Simulation summary

| Compound | Symmetry | System | Functional | Result | measured |
|---|---|---|---|---|---|
| Cu | - | (001) film, ≈11 Å thick, Cu → Ir substitution at the outermost Cu sites | DFT-PBE | DOS within ~0.2 eV of EF 0.966 states/eV per atom | - |
| ZrHfN2Cl2 | R3m, no. 160 | - | optB88-vdW | calculated band-gap energy 1.94 eV | - |
| ordered Ge0.5Si0.5O2 | I-4, no. 82 | aluminum atom occupying a silicon lattice site, +2.25% biaxial strain in the (001) plane, 1/4 doping | DFT-PBE | lattice parameter a 5.161 Å; cell parameter along the c axis 7.620 Å; average distance from the impurity site to the 4 nearest atoms 1.751 Å; ΔV_atom/V_atom 3.038 % | - |
| MnP-type PdGe | - | - | DFT-PBE | lattice parameter a 5.876 Å; b lattice parameter 3.558 Å; cell parameter along the c axis 6.347 Å; density ρ 8.962 g cm⁻³; ⟨dNN⟩ 2.522 Å; shortest interatomic distance 2.522 Å | a = 5.8, b = 3.5 Å (powder, X-ray diffraction, on the paper's own axes) |
| (110)-oriented Cu2AgPt surface | Pmm2, no. 25 | film thickness 8.8 Å | DFT (r2SCAN) | vacuum work function 4.87 eV | - |
| Pd | - | (111) film, ≈9 Å thick, Pd → Pt substitution at the outermost Pd sites | DFT-PBEsol | vacuum work function 5.85 eV | - |
| AlAgRhRu | F-43m, no. 216 | - | DFT (r2SCAN) | DOS within ~0.4 eV of EF 1.031 states/eV per atom | - |
| rock-salt LiBr | Fm-3m | neutral Li vacancy, 54-atom cell, Br-rich | PET-OMat-S (machine-learned potential) | formation energy -1.16 eV | - |